Calculations on WPt3CuAg in I4/mmm with r²SCAN yield a density of 17.24 g/cm³, a mean distance to the nearest neighbour of 2.727 Å, a lattice constant a of 3.948 Å, a lattice constant c of 23.26 Å, a mean distance from Cu to its 12 nearest neighbours of 2.790 Å and a mean distance from Ag to its 12 nearest neighbours of 2.789 Å.

Calculations on Mg5In in Amm2 with r²SCAN yield a density of 2.910 g/cm³, a mean distance to the nearest neighbour of 3.137 Å, a lattice constant a of 5.174 Å, a lattice constant b of 3.203 Å, a lattice constant c of 16.27 Å and a mean distance from Mg to its 12 nearest neighbours of 3.169 Å.

Calculations on Mg4Cd4S4Te3Se in I4/mmm with r²SCAN yield a density of 5.170 g/cm³, a mean distance to the nearest neighbour of 2.812 Å, a lattice constant a of 8.020 Å, a lattice constant c of 11.36 Å, a mean distance from Se to its 6 nearest neighbours of 2.776 Å and a mean distance from Te to its 6 nearest neighbours of 2.857 Å.

With r²SCAN, we obtain for orthorhombic Ru2Ni3Si5 in Cmmm, no. 65 a density of 7.425 g/cm³, a mean distance to the nearest neighbour of 2.418 Å, a lattice constant a of 4.024 Å, a lattice constant b of 19.78 Å, a lattice constant c of 2.915 Å and a mean distance from Si to its 14 nearest neighbours of 2.635 Å.

With PBEsol, we obtain for orthorhombic HfPdSi in Pnma, no. 62 a density of 10.99 g/cm³, a mean distance to the nearest neighbour of 2.549 Å, a lattice constant a of 6.527 Å, a lattice constant b of 3.850 Å, a lattice constant c of 7.526 Å and a mean distance from Hf to its 15 nearest neighbours of 3.022 Å. As measured, it has a = 6.57, b = 3.874, c = 7.565 Å (diffraction, on the paper's own axes).

Calculations on Mg3PdAu5Zn3 in Imm2 with PBEsol yield a density of 11.85 g/cm³, a mean distance to the nearest neighbour of 2.715 Å, a lattice constant a of 4.489 Å, a lattice constant b of 13.52 Å, a lattice constant c of 6.283 Å and a mean distance from Pd to its 12 nearest neighbours of 2.861 Å.

With r²SCAN, we obtain for tetragonal Mg2ZnBN3 in I4/mmm, no. 139 a density of 3.775 g/cm³, a mean distance to the nearest neighbour of 1.734 Å, a lattice constant a of 4.345 Å, a lattice constant c of 15.55 Å, a mean distance from Mg to its 4 nearest neighbours of 2.177 Å and a mean distance from Zn to its 4 nearest neighbours of 2.177 Å.

Calculations on K2PtTeSe in C2/m with HSE06 yield a density of 5.252 g/cm³, a mean distance to the nearest neighbour of 2.873 Å, a lattice constant a of 8.701 Å, a lattice constant b of 10.12 Å, a lattice constant c of 7.735 Å and a β of the conventional cell of 117.0 °.